First-principles data

Task: estimate the LDA result for Ba2MnGa2O6 in R-3m.
Answer: calculated electronic band gap 0.37 eV

Q: What does HSE06 give for Fe7Ni3 in C2/m (-1% uniaxial strain along [001])?
A: The magnetic moment per atom is 2.25 Bohr magnetons per atom.
As measured, unstrained Fe0.7Ni0.3 (alloy) has a saturation moment per atom of 2.272 μB (2 K, mean moment, mainly bcc with minor fcc before annealing).

Task: estimate the r²SCAN+D3(BJ) result for titanium ditelluride in Pa-3.
Answer: bulk modulus K 59 GPa
Experimentally, TiTe2 (1T, CdI2-type trigonal, P-3m1) has a bulk modulus of 28.6 GPa (powder, high-pressure synchrotron XRD).

Q: What does rVV10 give for C13H6F4O4Se in P212121 (remark: doubtful)?
A: The lattice parameter along the a axis is 6.225 angstrom.